At the LDA+SOC level, LiScSTe (space group P3m1) shows an average volume per atom of 22.4 Å^3/atom.
As measured, BiSCl (Pnma) has a volume of 25.33 Å³/atom (diffraction). According to PET-OMat-S+D3(BJ) (machine-learned potential), bismuth sulfide chloride (space group P3m1) has an average volume per atom of 28.0 Å^3/atom.
According to HISS, Mo8Pd intermetallic (space group I4/mmm) has an average volume per atom of 15.4 Å^3/atom.
At the MACE-MPA-0 (machine-learned potential) level, Ca2ScC3 (space group Immm) shows an average volume per atom of 16.7 Å^3/atom.
According to DFT-PBEsol, MoTiCN (space group R3m) (at 7.5 GPa) has an average volume per atom of 9.6 Å^3/atom.
According to DFT-HSE06, TaNb2Os3Rh6 (space group C2/m) has an average volume per atom of 14.4 Å^3/atom.
At the DFT-r2SCAN level, Mg3Al intermetallic (space group Pm-3m) shows an average volume per atom of 20.7 Å^3/atom.
According to DFT (LDA), BiSbV2O8 (space group P2) ((100) biaxial strain, ε = +1.5%) has an average volume per atom of 14.3 Å^3/atom.
At the DFT-r2SCAN level, Fr3Cs3H2Cl4 (space group C2/m) shows an average volume per atom of 41.0 Å^3/atom.
At the vdW-DF-C09 level, the scandium antimonide ScSb2 (space group I4/mcm) shows an average volume per atom of 24.5 Å^3/atom.
At the PET-OMAD-S+D3(BJ) (machine-learned potential) level, the silver copper gallium selenide AgCuGa2Se4 (space group I-4) (at 4 GPa) shows an average volume per atom of 21.0 Å^3/atom.
Experimentally, Ba2ZnO3 (C2/c) has a volume of 17.36 Å³/atom (diffraction). According to r²SCAN+D3(BJ), Ba2ZnO3 (space group Immm) has an average volume per atom of 16.8 Å^3/atom.
In experiments on unstrained NbRu2Al (Fm-3m), the volume is 14.43 Å³/atom (diffraction). According to r²SCAN+rVV10, NbRu2Al (space group Fm-3m) (+1% uniaxial strain along [111]) has an average volume per atom of 14.6 Å^3/atom.
At the DFT-r2SCAN level, Ni2AuCd intermetallic (space group P4/mmm) (uniaxial strain ∥ [100]: -1%) shows an average volume per atom of 14.2 Å^3/atom.
At the DFT-HSE06 level, GeSi5C5Sn (space group P3m1) shows an average volume per atom of 12.5 Å^3/atom.
Measurements on HgAg2I4 (I-4) find a volume of 36.01 Å³/atom (diffraction). At the vdW-DF3-opt2 level, HgAg2I4 (space group I-42m) shows an average volume per atom of 36.4 Å^3/atom.
At the DFT-HSE06 level, ordered Si0.5Ge0.5 (space group P-6m2) ((0001) biaxial strain, ε = -0.5%) shows an average volume per atom of 21.1 Å^3/atom.
At the DFT-r2SCAN level, Nb5Mo3 (space group Pmm2) shows an average volume per atom of 17.0 Å^3/atom.
At the AM05 level, the copper titanium telluride Cu4TiTe4 (space group I-42m) shows an average volume per atom of 23.3 Å^3/atom.
According to DFT (LDA), the sodium beryllium phosphide NaBeP (space group P6_3/mmc) has an average volume per atom of 16.2 Å^3/atom.
According to DFT-r2SCAN, WMo3 (space group Cmmm) has an average volume per atom of 15.7 Å^3/atom.
At the PET-OMat-S (machine-learned potential) level, Ag2CuSbSe4 (space group I-42m) shows an average volume per atom of 26.5 Å^3/atom.
At the PET-MAD-S 1.6+D3(BJ) (machine-learned potential) level, BeCd2Hg3Te6 (space group P3m1) shows an average volume per atom of 32.6 Å^3/atom.
According to rVV10, InSiTe3 (space group P-31m) ((0001) biaxial strain, ε = +2.4%) has an average volume per atom of 33.1 Å^3/atom.
Measurements on VO (Fm-3m) find a volume of 8.57 Å³/atom (diffraction). According to DFT-PBEsol, vanadium(II) oxide (space group P4/nmm) has an average volume per atom of 8.7 Å^3/atom.
According to DFT-r2SCAN, the lutetium scandium tantalum oxide LuScTa2O8 (space group I-4m2) has an average volume per atom of 13.5 Å^3/atom.
According to DFT-PBEsol, Ta3In intermetallic (space group P4/mmm) (uniaxial strain ∥ [001]: +2.4%) has an average volume per atom of 18.5 Å^3/atom.
At the DFT-r2SCAN level, GaAsSiO (space group P4/nmm) shows an average volume per atom of 17.1 Å^3/atom.
Experimentally, ZnSe (F-43m) has a volume of 22.55 Å³/atom (diffraction). According to DFT-r2SCAN, sphalerite zinc(II) selenide has an average volume per atom of 22.7 Å^3/atom.
As measured, unstrained VPt3 (I4/mmm) has a volume of 14.36 Å³/atom (diffraction). At the DFT-r2SCAN level, TiAl3-type VPt3 (uniaxial strain ∥ [110]: +0.75%) shows an average volume per atom of 14.8 Å^3/atom.
At the DFT-r2SCAN level, Ac2Lu2Te5S (space group Cm) ((010) biaxial strain, ε = -2.4%) shows an average volume per atom of 31.9 Å^3/atom.
According to PET-OMAD-S (machine-learned potential), Pb3SnSeTe3 (space group P4/mmm) has an average volume per atom of 31.7 Å^3/atom.